Computed values

According to Stillinger-Weber (force field), ZnS (space group P3m1) (-2% (11-20) biaxial strain) has an average volume per atom of 19.4 Å3/atom. When unstrained ZnS (16-layer polytype, P63mc) is measured, the volume is 19.78 Å³/atom (diffraction).
At the LDA level, RhSc2Mg (space group P4mm) (at 6 GPa) (remark: doubtful) shows an average volume per atom of 17.6 Å3/atom.